willemite-II Si3N4, Al on the Si site, on 1 of 12 sublattice sites by PW91 (remark: doubtful: a missing or small moment may come from starting with too little spin, or none) -> net spin magnetisation per cell 0.000 Bohr magnetons, largest local magnetic moment (spin contribution) 0.000 Bohr magnetons
rhombohedral ZrTiN2 (R-3m), (11-20) face, t_film = 9.3 Å by GGA-PBEsol -> work function 2.79 eV
orthorhombic Pb2SSe (Pmm2), neutral antisite Se on the S sublattice, 32-atom supercell by GGA-PBEsol -> mean radial displacement of the defect's first coordination shell (positive outward) 0.047 Å, maximum change in position of a host atom 0.082 Å
PbFCl-type SrFI by PBE+D3(BJ) (remark: without LO-TO splitting) -> highest optical phonon frequency at Γ 281 cm⁻¹
alpha-Hf, (11-20) face, t_film = 4.8 Å by PET-MAD-S 1.6 (machine-learned potential) -> E_surf 2.00 J/m²
TaNbO5 (P21/m), N substituting for O (next to 1 Nb and 1 Ta), 1 in 20 by GGA-PBE -> lattice parameter a 3.948 Å, b lattice parameter 3.850 Å, c 13.15 Å, average distance from the impurity site to the 2 nearest atoms 1.951 Å, relative change in mean atomic volume 0.372 %
monoclinic Cu2PdSn (P21/m) by MACE-MPA-0 (machine-learned potential) (remark: without LO-TO splitting) -> highest optical phonon frequency at Γ 190 cm⁻¹
trigonal Nb3RuN4 (P3m1), Sn on the Nb site (site 1 of 3), 16.7% Sn-doped, under -0.75% (0001) epitaxial strain by PW91 -> DOS within ~0.4 eV of EF 0.455 states/eV per atom
rutile-type SiO2, (001) face, t_film = 5.4 Å by GGA-PBE (remark: doubtful) -> film thickness t from the outermost nuclear positions 6.154 Å
rhombohedral NaNCO (R3m), neutral Na vacancy defect, 32-atom supercell, referenced to the pure elements by GGA-PBE -> E_f 4.71 eV
LiNbO3-type LiTaO3, neutral antisite Ta on the Li sublattice, 40-atom supercell, referenced to the pure elements by WC (remark: doubtful: it includes the strain energy of another functional's geometry) -> E_f 3.81 eV
tetragonal CrB, (110) face, t_film = 6.1 Å by revPBE (remark: doubtful) -> theoretical bandgap 0.00 eV; vs lab value: bulk CrB (orthorhombic, Bf type, Cmcm): band gap 0 eV (metallic, no gap)
tetragonal Th2SiGeO8 (I-4m2), Al on the Ge site, on 1 of 4 sublattice sites by r²SCAN+D3(BJ)-ATM -> theoretical max. energy gap near EF 5.147 eV, theoretical occupied-unoccupied gap 0.000 eV
orthorhombic CdZnSeTe (Pmm2), Bi on the Se site, 12.5% Bi substitution by GGA-PBEsol -> lattice parameter a 4.270 Å, b lattice parameter 4.321 Å, c 6.124 Å, average distance from the impurity site to the 4 nearest atoms 2.725 Å, relative change in mean atomic volume 1.583 %
ferroelectric NaNO2 by HSE06@PBE -> theoretical max. energy gap near EF 4.353 eV, theoretical occupied-unoccupied gap 4.353 eV; vs lab value: optical gap 3.14 eV (293 K)
orthorhombic PtNiSi2 (Pmc21), (010) face, t_film = 11.7 Å by r²SCAN+SOC -> theoretical bandgap 0.00 eV
HfNbAlC (P-3m1), neutral Al vacancy, 32-atom cell, from the pure elements by PET-OMAD-S (machine-learned potential) -> E_f 2.58 eV
rhombohedral RhPt (R-3m), (11-20) face, t_film = 5.4 Å by GGA-PBEsol -> E_surf 2.61 J/m²
rhombohedral CoNi (R-3m), (10-10) face, t_film = 5.6 Å by GGA-PBEsol -> DOS within ~0.2 eV of EF 1.412 states/eV per atom, DOS spin polarization near EF -78.35 %, largest local magnetic moment (spin contribution) 1.844 Bohr magnetons
Sr2PdZnSi6 (Cm), (010) surface, 6.6 Å film by GGA-PBE -> E_surf 0.70 J/m²
MgCdZn2O4 (Cm) by MACE-MPA-0 (machine-learned potential) -> wavenumber of the lowest-lying optical phonon at the Brillouin zone centre (negative if imaginary) 66.60 cm⁻¹
cubic In2Ge2O7, Sb on the Ge site, on 1 of 8 sublattice sites by r²SCAN+D3(BJ) -> theoretical max. energy gap near EF 1.790 eV, theoretical occupied-unoccupied gap 0.000 eV; vs lab value: undoped In2Ge2O7 (C2/m): band gap 4.43 eV
InP, (110) face, t_film = 16.6 Å by GGA-PBE (remark: doubtful: it includes the strain energy of another functional's geometry) -> E_surf 0.58 J/m²; vs lab value: surface energy 0.86 J/m² (single crystal, (110) face, indentation bend fracture)
BiSbTe3, 2D slab by r²SCAN+D3(BJ) -> conduction band minimum below the vacuum level 4.39 eV
3R-MoS2 (R3m), 2D slab, layer count 2 by PBE+D3(BJ) (remark: doubtful) -> ionisation energy 5.41 eV; vs lab value: MoS2 (2H monolayer, P63/mmc): ionisation energy 6.02 eV (monolayer, UPS)
monoclinic TiTaSi4 (C2/m), (110) face, t_film = 10.3 Å by WC (remark: doubtful: it includes the strain energy of another functional's geometry) -> E_surf 1.96 J/m²
monoclinic WMoS4 (Cm) by PET-MAD-S 1.6+D3(BJ) (machine-learned potential) -> volume per atom 17.8 Å3/atom
monoclinic Bi2Sb2Se3Te3 (Pm), 2D slab, layer number N = 1 by r²SCAN+rVV10 (remark: doubtful) -> ionisation energy 5.35 eV
ilmenite-type ZnTiO3, (0001) face, t_film = 9.2 Å by GGA-PBEsol -> ionisation energy 6.49 eV
rhombohedral Ti4C3N (R-3m), (11-20) face, t_film = 6.0 Å by GGA-PBEsol -> E_surf 3.71 J/m²
SiGe (P3m1), (11-20) surface, 5.9 Å film, hydrogen-capped by GGA-PBEsol -> conduction band minimum below the vacuum level 3.27 eV
marcasite-type OsP2, (010) face, t_film = 11.8 Å by HSE06 hybrid DFT -> ionisation energy 5.92 eV